## tetragonal Cd<sub>4</sub>SSe<sub>3</sub> (space group P4/mmm)
r2SCAN+rVV10 results
remark: doubtful: the gap is so narrow that the bands may be crossed or inverted
calculated min. direct gap: 0.847 eV

## VO<sub>2</sub>(B) (space group C2/m)
HSEsol results
highest spin moment of any atom: 1.082 μ_B

## tausonite (TiSrO<sub>3</sub>)
GGA-PBEsol results
Hill-averaged shear modulus G<sub>H</sub>: 117.4 GPa
Young's modulus E in the Hill approximation: 290.6 GPa
energy per atom referenced to the Amm2 structure: 0.13 meV/atom
Poisson's ratio from the Hill-averaged bulk and shear moduli: 0.238
longitudinal wave speed c<sub>L</sub> in a polycrystal: 8.140 km s⁻¹
experiment: shear modulus 116.8 GPa, Young's modulus 267 GPa, Poisson's ratio 0.226 (perovskite, 298 K, Hill average of single-crystal elastic constants, ultrasonic pulse), longitudinal speed of sound 8.03 km/s (perovskite, isotropic aggregate)

## hexagonal Ag<sub>3</sub>Ca<sub>3</sub>AsP<sub>2</sub> (space group P-62m), P-62m order with 44% unlike pairs
PET-OMat-S (machine-learned potential) results
atomic volume: 20.8 Å³/atom

## trigonal Cd<sub>6</sub>Te<sub>5</sub>Se (space group P31m), +0.8% biaxial strain in the (0001) plane
PBE+D3 results
calculated VBM–CBM gap: 0.53 eV

## InAl3O6 (space group Cm)
GGA-PBEsol results
reciprocal of the direction-averaged inverse hole effective mass: 5.309 m_e

## rhombohedral SbCo<sub>2</sub>GaO<sub>6</sub> (space group R3)
PBE+U results
heat of formation: -1.75 eV/atom

## 1T-SnSe2 (space group P-3m1)
DFT-LDA results
lowest optical phonon frequency at Γ (imaginary shown as negative): 129.4 cm⁻¹

## orthorhombic Sn<sub>4</sub>VBa<sub>5</sub>O<sub>15</sub> (space group Cmmm)
PBE+U results
unit cell dimension a: 5.858 Å
length of lattice vector b: 29.29 Å
unit-cell edge length c: 4.147 Å

## cubic TiO<sub>2</sub> (space group Fm-3m), on the lattice of HfO2
GGA-PBEsol results
avg. NN distance r<sub>NN</sub>: 2.174 Å
average distance from the Ti site to its 8 nearest neighbors: 2.174 Å

## orthorhombic CrSb<sub>2</sub> (space group Pnnm)
GGA-PBE results
net spin moment: 0.67 μB/atom
experiment: CrSb2 (I4/mcm): saturation moment per atom 0.4 μB (saturation moment)

## hexagonal Ti<sub>3</sub>WTe<sub>8</sub> (space group P-6m2)
rVV10 results
Hill-averaged shear modulus G<sub>H</sub>: 17.04 GPa
Young's modulus E in the Hill approximation: 44.21 GPa
single-crystal elastic constant C11: 88.80 GPa
single-crystal elastic constant C12: 30.72 GPa
single-crystal elastic constant C13: 15.08 GPa
single-crystal elastic constant C33: 47.86 GPa

## Hf2Ta3C5 (space group C2/m)
GGA-PBE results
density of states within about 0.2 eV of the Fermi energy: 0.269 states/eV per atom

## rhombohedral KO<sub>3</sub>Br (space group R3m), -2% biaxial strain in the (0001) plane
GGA-PBE results
remark: without LO-TO splitting
highest optical phonon frequency at Γ: 761 cm⁻¹

## hexagonal MoNiP<sub>2</sub> (space group P6<sub>3</sub>/mmc), -1.2% uniaxial strain along [0001]
MACE-MPA-0 (machine-learned potential) results
remark: without LO-TO splitting
highest optical phonon frequency at Γ: 309 cm⁻¹

## wurtzite AlN (space group P63mc), -1% biaxial strain in the (0001) plane
MEAM (force field) results
atomic volume: 10.3 Å³/atom
experiment: unstrained AlN (P63mc): volume 10.43 Å³/atom (diffraction)